| Crystal | Space group | System | experiment | Method | Remark | Result |
|---|---|---|---|---|---|---|
| In2Ga2Sb3As | P3m1 | - | - | DFT (PBEsol) | - | C33 103.2 GPa; C44 20.53 GPa; νH 0.288; Vickers hardness (empirical model) 3.580 GPa; longitudinal sound speed in the polycrystalline material 3.772 km/s; polycrystalline shear wave velocity 2.059 km/s |
| In2MnHgF6 | Fm-3m | - | - | DFT (r2SCAN) | - | mh* (harmonic average over directions) 2.032 m_e; maximum local spin moment 2.688 μB |
| LaZn4Pd | F-43m | - | - | DFT (PBEsol) | without LO-TO splitting | highest Γ-point phonon frequency 241 cm^-1 |
| Ta2IrAl3 | P63/mmc | - | - | hybrid DFT (HSE06) | - | C33 383.0 GPa; C44 130.3 GPa; νH 0.254; longitudinal sound speed in the polycrystalline material 5.593 km/s; polycrystalline shear wave velocity 3.210 km/s; Debye temperature derived from elastic moduli 428.5 K |
| delafossite CoO2Pd | #166 | -1.6% isotropic strain within the (10-10) plane | - | r2SCAN+SOC | - | cell volume per atom 10.0 Å3/atom |
| cubic CoIrMnPb | #216 | P = 12 GPa | - | hybrid DFT (HSE06) | without LO-TO splitting | highest Γ-point phonon frequency 228 cm^-1 |
| tetragonal BaHfN2 | #122 | - | BaHfN2 (P4/nmm): band gap = 2.17 eV (polycrystal, optical absorption edge) | DFT (PBEsol) | - | calculated electronic band gap 2.17 eV |
| LiLuRuH6 | F-43m | - | - | DFT (r2SCAN) | - | calculated min. direct gap 3.147 eV |
| RhPt | P4/nmm | - | - | MACE-MPA-0 (machine-learned potential) | - | lowest optical phonon frequency at Γ (imaginary shown as negative) 86.71 cm^-1 |
| tetragonal In3NaP2Te2 | #115 | - | - | DFT (LDA) | without LO-TO splitting | highest Γ-point phonon frequency 314 cm^-1 |
| rhombohedral AgBaCdPd | #160 | - | - | DFT (PBEsol) | - | ρ × λ (directional average) 16.66 10⁻¹⁶ Ω m²; resistivity–mean free path product in the basal plane 13.64 10⁻¹⁶ Ω m²; ρλ along the c-axis 29.83 10⁻¹⁶ Ω m²; νH 0.311; longitudinal sound speed in the polycrystalline material 3.130 km/s; polycrystalline shear wave velocity 1.638 km/s |
| rhombohedral zirconium(IV) sulfide | #166 | - | ZrS2 (1T trigonal, P-3m1): highest zone-centre phonon = 334 cm⁻¹ (300 K, micro-Raman spectroscopy) | rVV10 | without LO-TO splitting | highest Γ-point phonon frequency 332 cm^-1 |
| cubic copper(I) tetracyanoborate | #215 | - | - | GW (G0W0@r2SCAN) | - | calculated electronic band gap 5.17 eV |
| rhombohedral Al6As4GaN3 | #160 | - | - | DFT (r2SCAN) | - | mass per unit volume 3.988 g/cm3; mean nearest-neighbour distance 2.124 Å; a 3.615 Å; lattice constant c 63.28 Å; mean distance d_avg of the 4 nearest atoms from the N site 2.087 Å |
| cubic GaPtV | #216 | - | - | DFT (PBEsol) | - | cell volume per atom 16.4 Å3/atom |
| orthorhombic silicon ditelluride | #72 | - | - | DFT (LDA) | - | cell volume per atom 30.9 Å3/atom |